DFT results

[r2SCAN meta-GGA] shandite-type Sn2Rh3S2, non-spin-polarized: density = 8.13 g/cm³, cohesive energy = 4.63 eV/atom, states at Fermi level = 0.774 per eV per atom [observed: Sn2Rh3S2 (trigonal, R-3m): density 8.243 g/cm³ (X-ray density)]
[r2SCAN, harmonic] Ca3MoO6 (P21/c): lowest optical phonon at Γ (negative if imaginary) by r2SCAN = 85 cm⁻¹, highest phonon at Γ without the LO shift by r2SCAN = 780 cm⁻¹, lowest phonon among the waves that double the cell (negative if imaginary) by r2SCAN = 60 cm⁻¹, most imaginary phonon (negative, or 0 if there is none) by r2SCAN = 0 cm⁻¹, top of the phonon spectrum by r2SCAN = 784 cm⁻¹, mean phonon frequency by r2SCAN = 334 cm⁻¹
[DFT-LDA] VMgLiO4(010) surface (Cmcm): surface energy = 0.82 J/m²
[r2SCAN meta-GGA] Cr2AgYO8 (I-4): density = 4.94 g/cm³, energy above competing phases = 7 meV/atom, cohesive energy = 5.16 eV/atom
[DFT (PBEsol)] InTa2Ti2 (I4/mmm): net moment = 0.00 μB per atom
[r2SCAN meta-GGA] C40 VSi2: volume = 12.5 Å³ per atom [observed: volume 12.82 Å³/atom (diffraction)]
[AMSET (on r2SCAN's bands)] hexagonal ZnTe (P63mc): mobility of electrons in the photodiode = 730.0 cm²/(V s), mobility of holes in the photodiode = 68.7 cm²/(V s)
[r2SCAN meta-GGA] Sc2RuAg3 (P4/mmm): energy of formation = -0.36 eV per atom
[r2SCAN+U] BaMgCrF7 (P21/c) (remark: the magnetic order is undecided): largest atomic moment = 2.37 μB, magnetisation = 0.27 T, lead of parallel spins over the best other order = 0.0 meV per magnetic atom
[r2SCAN meta-GGA] Ga2Mn6C (P4/mmm): redness a* less yellowness b* = -6.0
[r2SCANh] baddeleyite-type NbON (remark: without LO-TO splitting): top optical phonon = 826 cm⁻¹
[rev-vdW-DF2] Nd2Pr3Te6 (C2/m): density = 6.56 g/cm³, energy above competing phases = 0 meV/atom, states at Fermi level = 0.46 per eV per atom
[r2SCAN meta-GGA] Ga9Ag2Mg3(123) surface (Immm): surface energy = 0.64 J/m²
[r2SCAN+rVV10] Sc2Ge2O7(110) surface (Fd-3m): ionization potential = 6.62 eV
[r2SCAN meta-GGA] CoFe4Ge(110) surface (P4/mmm): surface energy = 1.69 J/m²
[r2SCAN+rVV10] NbAs (I41md): width of the hyperbolic range of photon energy = 0.00 eV, chroma C* = 3, lightness L* = 75, redness a* = 2, yellowness b* = 3, share of sunlight that a flat surface absorbs = 49 %
[r2SCAN meta-GGA] CrScC2(10-14) surface (P63/mmc): surface energy = 2.25 J/m²
[HSE06 hybrid DFT] CdHg2S3 (Cc): calculated least direct gap = 0.95 eV
[ensemble Monte Carlo (on r2SCAN's valleys corrected by HSE06)] MgCdZn2Se4 (I-4): mean velocity of electrons over their first 50 nm at 100 kV/cm = 3.01 10⁷ cm/s, drift velocity of electrons at 100 kV/cm = 1.05 10⁷ cm/s
[r2SCAN meta-GGA] MgCu2SiSe2S2 (Pmn21), temperature: 300: lattice thermal conductivity along c at 300 K by the Boltzmann equation in r2SCAN = 4.02 W/(m K)
[r2SCAN+rVV10] Ge2TeS2 (Cc), (021) surface (remark: perhaps lowered by a distortion): surface energy = 0.22 J/m²
[r2SCAN+rVV10] Cu2GeTe2S (Cc): energy of formation = -0.15 eV per atom
[HSE06 hybrid DFT] antifluorite Rb2O (Fm-3m): calculated least direct gap = 3.50 eV, calculated band gap with spin-orbit coupling = 2.77 eV
[r2SCAN meta-GGA] GaCd2AgS4(010) surface (Cm): ionization potential = 5.88 eV